When the (001) surface of orthorhombic YWN$_{2}$ (yttrium tungsten nitride) in Pnma, orthorhombic (5.2-Å-thick slab) is calculated with DFT-PBEsol, the surface energy is 2.6 J/m2.
We ran DFT-PBEsol on the (11$\bar{2}$0) surface of trigonal Pt-Ni compound Pt$_{7}$Ni$_{2}$ in P$\bar{3}$1m, trigonal (9.4-Å-thick slab) and found that its density of states within about 0.2 eV of the Fermi level is 1.660 states/eV per atom, its spin polarisation near the Fermi level is -32.04 % and its largest spin moment on one atom is 0.848 μB.
When monoclinic LuVO$_{4}$ (lutetium vanadium oxide) in C2/c, monoclinic is calculated with B3PW91, the calculated widest gap near the Fermi level is 4.582 eV and the calculated gap between filled and empty levels is 4.582 eV. In the lab, LuVO4 (I41/amd) shows an optical gap of 3.76 eV (at an unstated temperature, by optical absorption, on a single crystal).
When a (110) film of Mn2As (about 8 Å thick, with Cu for the outermost Mn) is calculated with optPBE-vdW, the net magnetic moment is 0.6 μB/atom.
When hcp Ti is calculated with HSEsol, the density of states within about 0.4 eV of the Fermi level is 0.673 states/eV per atom.
When the (100) surface of rhombohedral Pb$_{2}$Cd$_{2}$SnSe$_{5}$ (lead cadmium tin selenide) in R$\bar{3}$m, rhombohedral (10.7-Å-thick slab) is calculated with hybrid DFT (HSE06), the calculated smallest direct gap is 0.732 eV.
We ran WC on fluorine substituting for nitrogen (next to 3 Hf, 2 Ti and 1 Zr) in triclinic ordered Hf$_{1.25}$Zr$_{0.25}$Ti$_{0.5}$N in P1, triclinic (sublattice concentration 1/12) and found that its density of states within about 0.4 eV of the Fermi level is 0.496 states/eV per atom.
We ran DFT-PBEsol on the (11$\bar{2}$0) surface of hexagonal BaPdO$_{3}$ (barium palladium oxide) in P6$_{3}$mc, hexagonal (8.5-Å-thick slab) and found that its ionization energy is 4.9 eV.
When the (100) surface of HfZrCN in I-4m2 (9.2 Å film) is calculated with DFT (r2SCAN), the work function is 2.9 eV.
We ran DFT-PBEsol on triclinic RbCl$_{2}$ (rubidium chloride) in P$\bar{1}$, triclinic and found that its lattice constant a is 4.538 Å, its lattice constant b is 4.605 Å, its lattice constant c is 10.23 Å, its density is 2.492 g/cm³, its mean distance to the nearest neighbour is 2.704 Å and its mean distance from Rb to its 7 nearest neighbours is 3.310 Å.
When hexagonal W-Ni compound WNi$_{7}$ in P$\bar{6}$m2, hexagonal is calculated with DFT-PBEsol (remark: doubtful: the average over energy may be far from the value at the Fermi level itself, and can even change the other way), the density of states within about 0.4 eV of the Fermi level is 1.281 states/eV per atom.
When antimony substituting for selenium in orthorhombic SeO$_{2}$ in P2$_{1}$2$_{1}$2$_{1}$, orthorhombic (sublattice concentration 1/8) is calculated with HSE06+D3, the lattice constant a is 4.257 Å, the lattice constant b is 5.254 Å, the lattice constant c is 8.164 Å, the mean distance from the doped site to its 3 nearest neighbours is 2.005 Å and the change in volume per atom is 0.331 %.